Calculated properties

When CaTiF6 (space group Fm-3m, cubic) (+1% [110] uniaxial strain) is calculated with DFT (LDA), the average volume per atom is 16.7 Å^3/atom. Experiment gives unstrained CaTiF6 (R-3m) a volume of 16.99 Å³/atom (diffraction).